Simulation summary

Task: estimate the BEEF-vdW result for A15 AuNb3.
Answer: lattice constant a 5.251 Å
In experiments on it, a = 5.215 Å (diffraction).

Task: estimate the revPBE+D3 result for cubic PbCsCl3.
Answer: isotropic shear modulus 10.1 GPa, isotropic Young's modulus 26.2 GPa, isotropic Poisson's ratio 0.303, elastic constant C11 51.8 GPa, elastic constant C12 7.4 GPa and elastic constant C13 7.4 GPa
In experiments on it, the shear modulus is 5.67 GPa (cubic perovskite, 323 K, Hill average of single-crystal constants, pulse ultrasonic elastic constants) and the Poisson's ratio is 0.373 (cubic perovskite, single crystal, 323 K, isotropic Hill average from single-crystal elastic constants, ultrasonic pulse).